Within PET-MAD-S 1.6 (machine-learned potential), gallium fluoride (space group Pm-3m, No. 221) is found to have an atomic volume of 13.3 Å^3/atom. In the lab, GaF3 (R-3c) shows a volume of 11.77 Å³/atom (293 K, diffraction). Within GGA-PBE, the (11-20) surface of Cd5SSe2Te2 (space group R3m) (8.9 Å film) is found to have a calculated smallest direct gap of 1.304 eV. SrSnP(1 0 0) (space group P4/nmm, No. 129) (10.8 Å thick film) was studied in GGA-PBEsol, where its surface energy equals 0.75 J m⁻². Within GGA-PBE, a Ge-for-Al substitution (next to 4 Ag and 8 Al) in AgAl3 (space group C2/m, No. 12) (site fraction 1/27) is found to have a ΔE_sub of 0.39 eV. Within GGA-PBE, the (100) surface of Hg4ZnTe5 (space group Imm2) (6.7 Å film) is found to have a valence band maximum below the vacuum level of 4.83 eV. Within GGA-PBEsol, the (0001) surface of Nb2WMo2 (space group R-3m) (13.8 Å film) is found to have a work function φ of 3.95 eV. iron (space group Cmcm, No. 63) was studied in GGA-PBEsol (remark: doubtful), where its unit-cell edge length a equals 2.429 Å, its b equals 4.205 Å, its c-axis length equals 3.836 Å, its mass per unit volume equals 9.470 g cm⁻³, its mean nearest-neighbor separation equals 2.375 Å and its average nearest-neighbor distance around Fe (CN = 12) equals 2.402 Å. Experimentally, Fe (Im-3m) has a density of 7897 kg/m³ (293 K). Within GGA-PBEsol, Sb2InP3(11-20) (space group P-6m2, No. 187) (6.9 Å thick film) is found to have a work function φ of 4.48 eV. Ti2MoAl(1 1 0) (space group Fm-3m, No. 225) (8.9 Å thick film) was studied in GGA-PBEsol, where its surface energy equals 2.26 J m⁻². Neutral antisite Si on the Sn sublattice in Sn2GeSi5 (space group Cmm2, No. 35) (relative to the pure elements, supercell of 32 atoms) was studied in MACE-MPA-0 (machine-learned potential), where its E_form equals -0.19 eV. Within PBE+D3(BJ), a sheet of beta-indium monoselenide (1 monolayer) is found to have a calculated E_g of 1.63 eV. In the lab, bulk InSe (P63/mmc) shows a band gap of 1.28 eV. CdZnSb3I(0 1 0) (space group Cc, No. 9) (10.0 Å thick film) was studied in LDA, where its mean nearest-neighbor separation equals 2.700 Å, its slab thickness between the outermost nuclei equals 9.356 Å and its minimum interatomic distance equals 2.563 Å. Within SevenNet-l3i5 (machine-learned potential), NaCl-type tin selenide(1 1 0) (6.3 Å thick film) is found to have a surface energy of 0.43 J m⁻². W2Mo3(1 0 0) (space group C2/m, No. 12) (6.4 Å thick film) was studied in GGA-PBEsol, where its mean nearest-neighbor separation equals 2.602 Å, its slab thickness between the outermost nuclei equals 4.833 Å and its minimum interatomic distance equals 2.555 Å. Within optB88-vdW, Ga8GeAs7 (space group Fmm2) (close pair) (remark: doubtful: it includes the strain energy of another functional's geometry) is found to have a pair interaction energy E_int (negative values indicate attraction) of 0.182 eV. MgSb2 (space group P2_1/m, No. 11) was studied in PET-OMat-S (machine-learned potential), where its B_0 equals 33 GPa.